Computed values

We ran MACE-MPA-0 (machine-learned potential) on the Sc_Ga^{×} defect in GaCoSc2 in Fm-3m, #225 (pure-element reservoirs, 32-atom supercell) (remark: not the ground state) and found that its defect formation enthalpy ΔHf is 2.4 eV.
When Au4Cu2Li3 in C2/m is calculated with vdW-DF3-opt1, the enthalpy of formation is -0.3 eV atom⁻¹.
We ran r2SCAN meta-GGA on a neutral La vacancy (site 2 of 2) in La3Rh9P2 in P-3m1 (28-atom cell) and found that its average nearest-neighbor outward relaxation at the defect site is -0.042 Å and its largest displacement of a host atom is 0.135 Å.
We ran PET-OMAD-S+D3(BJ) (machine-learned potential) on Sc2Sb2S3Te3 in Pm and found that its Hill-averaged shear modulus GH is 22.73 GPa, its aggregate Young's modulus Y (VRH) is 56.51 GPa, its highest phonon frequency at q = 0 for the cell used in the calculation is 293.7 cm⁻¹, its Voigt-Reuss-Hill Poisson ratio ν_VRH is 0.243, its polycrystalline longitudinal elastic wave velocity vl is 3.507 km s⁻¹ and its transverse elastic wave velocity in the polycrystal is 2.043 km s⁻¹.
We ran r2SCAN meta-GGA on Al2Fe3Ti in P4/mmm, #123 and found that its average DOS within approximately ±0.4 eV of the Fermi level is 0.712 states/eV per atom, its spin polarisation in the vicinity of the Fermi level is -41.22 % and its maximum atom-resolved spin moment is 1.979 μB.
When the Cu_Co defect in CoFrF3 in P63/mmc, #194 (1 of 6 replaced) is calculated with r2SCAN meta-GGA (remark: doubtful: the cell's symmetry or starting geometry may have kept it from a lower structure), the mean dopant–neighbour distance over the 6 closest atoms is 2.096 Å.
When YSc2InN in P4/mmm is calculated with DFT-LDA, the average DOS within approximately ±0.4 eV of the Fermi level is 0.484 states/eV per atom.
We ran DFT (PBEsol) on the Al_Ge defect in L21 Co2MnGe (1 of 8 replaced) and found that its average DOS within approximately ±0.4 eV of the Fermi level is 0.412 states/eV per atom, its spin polarisation in the vicinity of the Fermi level is 68.79 %, its total spin moment ms of the cell is 39 μB and its maximum atom-resolved spin moment is 2.945 μB.
We ran HSE06 hybrid DFT on the ZnTi3N(10-10) surface in P63/mmc, #194 (thickness t = 14.7 Å) and found that its average DOS within approximately ±0.2 eV of the Fermi level is 0.374 states/eV per atom.
When the Rh3Ru(100) surface in I4/mmm, #139 (thickness t = 7.5 Å) is calculated with DFT (PBEsol), the electron work function is 5.2 eV.
When the Pt_S^{×} defect (site 3 of 6) in Pt3Nb2S6Se4 in P3m1, #156 (supercell of 45 atoms) is calculated with M06-SX, the average DOS within approximately ±0.4 eV of the Fermi level is 0.205 states/eV per atom.
Measurements on bulk BiGaTeO6 (P312) find a band gap of 3.49 eV (298 K, UV-vis diffuse reflectance). When the (11-20) surface of BiGaTeO6 in P312 (7.8 Å film) is calculated with HSE06 hybrid DFT, the calculated lowest direct band-gap energy E_dir is 3.555 eV.
When the Cu_Fe defect in iron hemiboride in I4/mcm, #140 (1 of 16 replaced) is calculated with SevenNet-0 (machine-learned potential), the substitution energy is 1.6 eV.
When the SnPd7P2(110) surface in Fmmm, #69 (thickness t = 4.0 Å) is calculated with DFT (PBEsol), the calculated E_gap is 0.0 eV.
We ran r2SCAN meta-GGA on Sb substituting for Si (next to 1 Al and 6 Mn) in Mn3Al2Si3 in P-1 (1 in 12) (remark: doubtful) and found that its total spin moment ms of the cell is 10.99 μB.
When CdZnCs2As2 in P-4m2, #115 is calculated with HSE06 hybrid DFT, the energy relative to the composition-weighted average of CsCdAs and CsZnAs in their P4/nmm forms is 20.07 meV atom⁻¹.
When the V_Zr^{×} defect (site 1 of 3) in Zr5N2 in P-1, #2 (28-atom cell, N-rich growth conditions) is calculated with r2SCAN meta-GGA, the defect formation enthalpy ΔHf is 2.2 eV.
We ran HSE06 hybrid DFT on the (010) surface of Ba2MgAl2As4 in C2/m (4.0 Å film) and found that its calculated E_gap is 1.9 eV.
We ran HSE06 hybrid DFT on the Pt_Ir defect in Al3IrHf2 in P63/mmc, #194 (1 of 6 replaced) and found that its average DOS within approximately ±0.4 eV of the Fermi level is 0.586 states/eV per atom.
We ran DFT (PBEsol) on the P_C defect in KC in I41/acd, #142 (1 of 16 replaced) and found that its total spin moment ms of the cell is 1 μB and its maximum atom-resolved spin moment is 0.210 μB.
We ran HLE16 on NaKCsP in P-3m1, #164 and found that its electron effective mass m* is 0.31 m_0.
We ran PET-OMAD-S (machine-learned potential) on AlMo2W in P42/mmc, #131 and found that its enthalpy of formation is -0.2 eV atom⁻¹.
We ran r2SCAN meta-GGA on the Al6Cu2NiPt(010) surface in Cm, #8 (thickness t = 4.1 Å) and found that its electron work function is 4.7 eV.
We ran PET-OMat-S (machine-learned potential) on the V_In^{×} defect (site 1 of 3) in In6Pt in P4/mmm, #123 (28-atom cell, Pt-rich growth conditions) (remark: doubtful: it relaxed to a cell whose proportions differ from the given one's by over 8%) and found that its defect formation enthalpy ΔHf is -0.2 eV.